Calculated properties

* beta-cristobalite silica [I-42d], -1% axial strain in the [001] direction: Vashishta (force field) elastic strain energy 0.210 meV per atom, axial stress under uniaxial loading (tensile positive) -0.459 GPa
* A15 V3Ir: MACE-MPA-0 (machine-learned potential) average volume per atom 13 Å^3/atom; vs experiment: volume 13.70 Å³/atom (diffraction)
* Mg4AgPd3Sb4 [P-43m]: DFT (PBEsol) bulk modulus B 83 GPa
* B2 YZn: rVV10 (remark: without LO-TO splitting) highest Γ-point phonon frequency 142 cm^-1
* 2H-silver gallium oxide: PET-OMAD-S (machine-learned potential) (remark: without LO-TO splitting) highest Γ-point phonon frequency 679 cm^-1; vs experiment: AgGaO2 (3-layer polytype, R-3m): highest zone-centre phonon 674 cm⁻¹ (powder, Raman)
* AgMgPdSn [F-43m], in the LiMgPdSn lattice: PET-OMAD-S (machine-learned potential) lowest q = 0 optical phonon frequency ν_opt (minus sign if imaginary) 99.03 cm^-1
* purple plague (AuAl2) [Fm-3m], -0.8% (110) biaxial strain: EAM (force field) (remark: without LO-TO splitting) highest Γ-point phonon frequency 196 cm^-1
* scheelite-type BaWO4 [I41/a]: LAK (remark: doubtful: it includes the strain energy of another functional's geometry) E_f -3.0 eV/atom; vs experiment: formation enthalpy -1634 kJ/mol (tetragonal)
* ordered NbFeSb0.5As0.5 [P-4m2]: DFT (PBEsol) orientationally averaged effective hole mass (harmonic average) 0.994 mₑ, polycrystalline shear modulus in the Voigt-Reuss-Hill approximation 93.83 GPa, Young's modulus (Voigt–Reuss–Hill average) 242.4 GPa, largest normal-mode wavenumber at the simulation cell's Brillouin-zone center 354.3 cm^-1, mixing enthalpy with respect to F-43m NbFeSb and F-43m NbFeAs 34.02 meV per atom, polycrystalline Poisson's ratio ν (Hill average) 0.292
* RhO2 [P42/mnm], at 1.5 GPa: DFT (PBEsol) ρ(300 K) 10 μΩ cm; vs experiment: RhO2 (P42/mnm): resistivity 80 μΩ cm (film, 295 K)
* Al4P3As [R3m]: DFT (PBEsol) D_calc 2.718 g/cc, mean nearest-neighbor separation 2.378 angstrom, cell parameter a 3.905 angstrom, unit-cell edge length c 38.27 angstrom, ⟨d_NN⟩ (Al site, 4-fold coordination) 2.392 angstrom
* InGaAlP3 [P3m1]: GFN1-xTB (tight binding) elastic constant C44 29.64 GPa, polycrystalline Poisson's ratio ν (Hill average) 0.293, H_V (empirical estimate) 5.106 GPa, polycrystalline P-wave velocity 5.644 km s⁻¹, transverse sound velocity v_t of the polycrystalline aggregate 3.052 km s⁻¹, elastic-constant Debye temperature T_D 355.5 K
* rock salt strontium telluride: DFT (PBEsol) polycrystalline shear modulus in the Voigt-Reuss-Hill approximation 21.78 GPa, Young's modulus (Voigt–Reuss–Hill average) 54.30 GPa, elastic constant C11 86.28 GPa, elastic constant C12 10.37 GPa, elastic constant C44 14.76 GPa, largest normal-mode wavenumber at the simulation cell's Brillouin-zone center 128.0 cm^-1
* ordered InP0.5Sb0.5 [R3m]: DFT (PBEsol) (remark: without LO-TO splitting) highest Γ-point phonon frequency 293 cm^-1
* TiNbC2 [R-3m]: DFT (PBEsol) average volume per atom 10 Å^3/atom
* hcp cadmium: r2SCAN meta-GGA ab-plane ρ × λ 13.22 10⁻¹⁶ Ω m², out-of-plane (c-axis) ρλ product 11.62 10⁻¹⁶ Ω m²
* zinc-blende AlP [F-43m]: HSE06@PBE computed energy band gap 2.3 eV; vs experiment: band gap 2.45 eV (300 K, indirect)
* HfSc3N4 [Pm-3m]: DFT (PBEsol) (remark: doubtful) D(E) averaged from about 0.4 eV below to about 0.4 eV above E_F 0.143 states/eV per atom
* ordered SnSb0.75As0.25 [Pm-3m]: DFT (PBEsol) (remark: doubtful) D(E) averaged from about 0.4 eV below to about 0.4 eV above E_F 0.450 states/eV per atom, polycrystalline shear modulus in the Voigt-Reuss-Hill approximation 26.71 GPa, Young's modulus (Voigt–Reuss–Hill average) 70.13 GPa, polycrystalline Poisson's ratio ν (Hill average) 0.313, polycrystalline P-wave velocity 3.737 km s⁻¹, transverse sound velocity v_t of the polycrystalline aggregate 1.951 km s⁻¹
* WAs [I41md]: DFT (PBEsol) elastic-constant Debye temperature T_D 337.7 K
* Rb6Te2Se [Immm]: PET-OMAD-S (machine-learned potential) transverse sound velocity v_t of the polycrystalline aggregate 1.401 km s⁻¹, elastic-constant Debye temperature T_D 128.9 K
* beryllium [P63/mmc]: DFT-LDA D(E) averaged from about 0.2 eV below to about 0.2 eV above E_F 0.050 states/eV per atom
* Sc2InN3 [P-3m1]: DFT (PBEsol) (remark: doubtful) c-axis lattice thermal conductivity at room temperature 8.819 W m-1 K-1
* NbMo2 [P-3m1]: DFT (PBEsol) ρ(300 K) 4 μΩ cm
* AlBN2 [R3m]: PBE+D3 (remark: doubtful) orientationally averaged effective hole mass (harmonic average) 0.692 mₑ
* rock salt yttrium monoselenide, +1% (001) biaxial strain: r2SCAN meta-GGA ab-plane ρ × λ 10.96 10⁻¹⁶ Ω m², out-of-plane (c-axis) ρλ product 10.67 10⁻¹⁶ Ω m², elastic strain energy 3.352 meV per atom, mean biaxial stress (tension positive) 2.131 GPa
* TiW7 [Im-3m]: DFT (PBE) computed energy band gap 0.0 eV
* ordered Si0.5Ge0.5 [Pmma], -1.5% (001) biaxial strain: PET-OMat-S (machine-learned potential) average volume per atom 22 Å^3/atom
* CsRbPdC2 [P3m1]: PBE0@PBE computed energy band gap 3.4 eV
* B2 ScIr: LAK average volume per atom 17 Å^3/atom; vs experiment: volume 16.48 Å³/atom (diffraction)
* ordered Hf0.5Zr0.5N [P-6m2]: PET-MAD-S 1.6 (machine-learned potential) average volume per atom 12 Å^3/atom
* HfZrSiN3 [I4mm]: DFT (PBEsol) computed energy band gap 0.0 eV